Computed values

compound & space group & system & functional & result & observed \\
\hline
A15 SnZr₃ & - & - & vdW-DF & calculated bandgap energy 0.00 eV & band gap = 0 eV (A15, a metal, no gap) \\
triiron nitride & P6₃22 & - & PET-OMat-S (machine-learned potential) & volume 10.1 Å^3/atom & volume = 10.58 Å³/atom (diffraction) \\
Al₃As₂Sb & P3m1 & +1.5% [112̄0]/[11̄00] shear strain & PET-MAD-S 1.6 (machine-learned potential) & energy relative to the unstrained structure 0.572 meV atom⁻¹; shear stress τ 0.517 GPa & - \\
MoW₆ & Fmmm & (010)-plane biaxial strain: +2% & PET-OMat-S (machine-learned potential) & volume 16.5 Å^3/atom & - \\